First-principles data

crystal, symmetry, system, method, cell volume per atom [Å3/atom], expt.
Li2O, P42/mnm, -, vdW-DF-C09, 9.8, Li2O (Fm-3m): volume 8.19 Å³/atom (diffraction)
Ti2TaMo3, No. 35, -, r2SCAN+SOC, 16.2, -
In2GaAl2P5, No. 160, 1 GPa, PET-OMat-S (machine-learned potential), 22.7, -
BeZnTe2, No. 31, "ε_[001] = +2.4%, uniaxial", vdW-DF2, 28.2, -
WPdNi4, F-43m, -, EAM (force field), 12.5, -
stannite Cu2CdSnS4, I-42m, -, HSE06, 21.6, -
La2PtSe, No. 123, -, mBEEF, 27.9, -
Li2CrOF5, No. 8, -, HSE06, 11.4, -
HgSc2Se4, P-42m, -, LDA, 27.2, -
HfTiNbGa, No. 99, -, r2SCAN+SOC, 17.9, -
Ta4CoSi, I422, +0.8% uniaxial strain along [110], r2SCAN+rVV10, 15.6, -
Cd2PtAg, P4/mmm, -, PBEsol, 17.3, -
LaYBi2, R-3m, +1% biaxial strain in the (10-10) plane, HSE06, 34.3, -
Nb9Fe2Ru, No. 12, ε_biax = +1% in the (001) plane, PBEsol, 16.0, -
HfTe, No. 109, -, MS-B86bl, 23.0, -
orthorhombic silicon disulfide, No. 72, -, rev-vdW-DF2, 24.1, volume 24.65 Å³/atom (diffraction)
HfVW2, F-43m, -, SOGGA, 15.9, -
CoB2, Pmmn, -, MS-B86bl, 7.7, -
TiMoWAl, No. 99, -, r²SCAN, 15.7, -
In4GaP2Sb3, No. 160, ε_biax = +2% in the (0001) plane, PBEsol, 30.4, -
In2STe2, No. 44, -, PET-OMAD-S (machine-learned potential), 31.7, -
Y2Si, No. 166, -, mBEEF, 30.6, -
CaTi2Ir3, P4/mmm, -, HSE06, 16.5, -
K4Ta3NbO12, No. 229, -, PBEsol, 12.7, -